First-principles data

Calculations on In2ZrI6 (space group R-3) with r²SCAN+rVV10 yield a ΔHf of -1.1 eV/atom.

With DFT (PBEsol), we obtain for the (101) facet of CsRh2As2 (space group I4/mmm) (7.7 Å thick) an E_surf of 0.9 J/m^2.

Calculations on As-site Fe in Cu3AsS4 (space group P-43m) (1-in-4 replacement) with DFT-LDA (remark: doubtful: the run may have ended in a false, metastable or unconverged electronic or spin state) yield a density of states within about 0.4 eV of the Fermi energy of 0.494 states/eV per atom, a total spin moment ms of the cell of 0.000 μB and a largest local magnetic moment (spin contribution) of 0.000 μB.

Calculations on Ca2Y4Au4ZnAgIn6 (space group Imm2) with PET-MAD-S 1.6 (machine-learned potential) yield a K0 of 69 GPa.

Calculations on the (0001) surface of Fe (space group R-3m) (7.7 Å film) with hybrid DFT (HSE06) yield a computed bandgap of 0.0 eV. As measured, bulk Fe (Im-3m) has a band gap of 0 eV (a metal, no gap).

Calculations on a two-dimensional (2D) nanosheet of ordered Sn0.5Ge0.5Se (space group P21/m) (1 layer thick) with r²SCAN+rVV10 yield a VBM depth below vacuum of 4.8 eV.

With DFT (r2SCAN), we obtain for Si substituting for Al (site 4 of 7) in Ru2Pt5AgAl7 (space group Cm) (1 in 21) an a-axis length of 6.863 Å, a lattice parameter b of 3.990 Å, a lattice constant c of 19.10 Å, a doped-site bond distance d_avg, averaged over the 10 nearest neighbours of 2.819 Å and a change in average atomic volume of 0.306 %.

With HSE12s, we obtain for a two-dimensional (2D) nanosheet of InSiS3 (space group P-31m) (3-layer) a computed bandgap of 2.6 eV.

Calculations on the (001) facet of Zr5C4N (space group Immm) (16.4 Å thick) with DFT (r2SCAN) yield an average nearest-neighbor distance of 2.272 Å, a film thickness measured between the outermost atomic centers of 14.67 Å and a separation of the closest pair of atoms of 2.204 Å.

With DFT (r2SCAN), we obtain for a neutral missing Ga atom (10-fold site) in BaCo2Ga9 (space group P6/mmm) (24-atom supercell) a density of states within about 0.4 eV of the Fermi energy of 0.329 states/eV per atom.

Calculations on the (001) facet of RbFeS2 (space group C2/c) (9.5 Å thick) with DFT (r2SCAN) yield a net spin moment of 0.6 Bohr magnetons per atom.

Calculations on the (010) facet of Cu2GeS2Se (space group Imm2) (5.6 Å thick) with HISS yield a VBM depth below vacuum of 5.9 eV.

Calculations on YbAgGe (space group P-62m) with DFT (PBEsol) yield a ΔHf of -0.6 eV/atom.

Calculations on the (100) facet of BaMg2O3 (space group Immm) (8.9 Å thick) with hybrid DFT (HSE06) yield an average nearest-neighbor distance of 2.101 Å, a film thickness measured between the outermost atomic centers of 7.306 Å and a separation of the closest pair of atoms of 1.932 Å.

Calculations on the (110) surface of V3Mo2Ru (space group P4/mmm) (8.5 Å film) with r²SCAN+SOC yield an E_surf of 2.9 J/m^2.

With r²SCAN+rVV10, we obtain for Ge-site Si (site 1 of 2) in Y8Ge5Te (space group I-4) (1-in-10 replacement) a ΔE_sub of 0.4 eV.

Calculations on the (11-20) surface of MoN2 (space group P-6m2) (5.8 Å film) with hybrid DFT (HSE06) yield an electron work function of 3.6 eV.

Calculations on a neutral Fe-on-Al antisite in MnFeAl2 (space group Fm-3m) (32-atom cell) with r²SCAN+rVV10 (remark: doubtful) yield a total spin moment ms of the cell of 46.2 μB.

Calculations on Ti3NbCo8Al4 (space group Pm-3m) with rSCAN (remark: doubtful: it includes the strain energy of another functional's geometry) yield a ΔHf of -0.6 eV/atom.

With PET-OMat-S (machine-learned potential), we obtain for Te-site Bi in USbTe (space group P4/nmm) (1-in-8 replacement) a ΔE_sub of 1.4 eV.

Calculations on the (100) facet of HfZrSn2S8 (space group I-4m2) (4.2 Å thick) with DFT-LDA yield a conduction band minimum below the vacuum level of 4.5 eV.

With r²SCAN+SOC, we obtain for Pb substituting for In in MgPt2In (space group P4/mmm) (1 in 8) a density of states within about 0.4 eV of the Fermi energy of 0.293 states/eV per atom.

Calculations on the (010) facet of Ta2Ni2GeSi (space group Pmc21) (14.1 Å thick) with DFT (PBEsol) yield an E_surf of 2.7 J/m^2.

Calculations on the (11-20) facet of HfNb2VN4 (space group P3m1) (4.4 Å thick) with DFT (PBEsol) yield a density of states within about 0.2 eV of the Fermi energy of 0.742 states/eV per atom.

Calculations on Al substituting for V (site 2 of 2) in TaV2SnS8 (space group P2/m) (1 in 4) with r²SCAN+D3(BJ) yield a ΔE_sub of 0.3 eV.

Calculations on Cu-site Sb in Ag2CuSiS4 (space group I-4) (1-in-4 replacement) with MS-PBEl yield a density of states within about 0.4 eV of the Fermi energy of 0.470 states/eV per atom.

Calculations on PuRu2Si2 (space group I4/mmm) with hybrid DFT (HSE06) yield a net spin moment of 1.0 Bohr magnetons per atom.

With r²SCAN+D3(BJ), we obtain for a neutral missing Ta atom (next to 3 S and 3 Se) in TaMoSSe3 (space group P3m1) (48-atom supercell) a mean radial shift ⟨Δr⟩ of the defect's first neighbours (negative if inward) of 0.072 Å and a maximum displacement of a host atom from its unrelaxed position of 0.551 Å.

Calculations on Mg2CdZnO4 (space group P3m1) with MACE-MPA-0 (machine-learned potential) yield a G_Hill of 32.39 GPa, a polycrystalline Young's modulus (Hill) of 88.21 GPa, a C11 of 150.2 GPa, a C12 of 81.18 GPa, a C13 of 82.49 GPa and a C33 of 165.7 GPa.

Calculations on VPt8 (space group I4/mmm) with DFT (r2SCAN) yield an atomic volume of 15 Å³/atom.

With HSEsol, we obtain for the (10-10) facet of Y3PtIn5 (space group P-62m) (19.2 Å thick) an electron work function of 3.8 eV.

With r²SCAN+rVV10, we obtain for Cr2CoB2 (space group P4/mbm) a density of states within about 0.2 eV of the Fermi energy of 0.507 states/eV per atom, a spin polarisation of the electronic states near the Fermi level of 44.23 % and a largest local magnetic moment (spin contribution) of 1.733 μB.